Calculated properties

DFT (r2SCAN) predicts that C1 Cs4 I3 N1 (space group Cm) has a rigidity modulus of 6 GPa and a Young's modulus of elasticity of 16 GPa.
DFT (r2SCAN) gives Ge3 O5 (space group P21/c) a ρ of 5.32 g/cm3, an energy relative to the most stable decomposition products of 162 meV per atom and an atomisation energy per atom of 4.77 eV/atom.
DFT (r2SCAN) gives O5 Sc1 Sr4 (space group R-3m) a site magnetic moment (max.) of 0.39 Bohr magnetons, a saturation magnetization of 0.03 T, an unsigned degree of spin polarisation at EF of 40 % and a lowest energy among non-FM spin configurations, referenced to FM of 22 meV per magnetic atom.
DFT (r2SCAN) gives N2 Ta1 Zn1 (space group Immm) a computed minimum direct energy gap of 1.29 eV.
DFT (r2SCAN) predicts that Al2 Hf1 N3 (space group P3m1) has a magnetic moment per atom of 0.00 μB/atom.
DFT (r2SCAN) predicts that Fe7Co8Sn (space group I4/mmm) has a formation energy from the elements of -0.17 eV/atom.
r²SCAN+rVV10 gives S13 Sc8 Zr3 (space group P-1) a rigidity modulus of 58 GPa and a Young's modulus of elasticity of 145 GPa.
r²SCAN+rVV10 gives As6 Ge3 S1 (space group C2/m) a formation energy from the elements of -0.09 eV/atom.
hybrid DFT (HSE06) gives Be4 C3 Si1 (space group I-4m2) a computed band gap of 1.69 eV.
AFQMC on cohesion (with the RPA's size correction) gives Mg1 N2 O4 Zr3 (space group P1) an AFQMC atomization energy per atom of 6.90 eV/atom and a proportion of the cohesion energy arising from correlation effects of 35 %.
r²SCAN+U gives Fe2 Mo1 O6 (space group Cc) a largest altermagnetic splitting between spin-up and spin-down bands of 0.42 eV and a mean altermagnetic band splitting of 0.112 eV.
DFT (r2SCAN) predicts that the (11-20) surface of AgInS2 (space group R3m) has a surface energy σ of 0.31 J/m^2.
r²SCAN+U+rVV10 predicts that Ni4O3(OH)2 (space group P-3m1) has a site magnetic moment (max.) of 1.68 Bohr magnetons, a saturation magnetization of 0.00 T and a lowest energy among non-FM spin configurations, referenced to FM of -82 meV per magnetic atom.
DFT (r2SCAN) predicts that Zr3In2B4 (space group P-3m1) has a volume of 14.6 Å^3/atom.
DFT (r2SCAN) gives Cr2 O3 (space group R-3c) a volume of 9.6 Å^3/atom. Experiment gives it a volume of 9.66 Å³/atom (diffraction).
derived from the RPA on the volume (on r²SCAN's orbitals) gives ferroelectric orthorhombic HfO2 a density calculated in the random-phase approximation of 10.65 g/cm3. In the lab, HfO2 (phase not stated) shows a density of 10.2 g/cm³.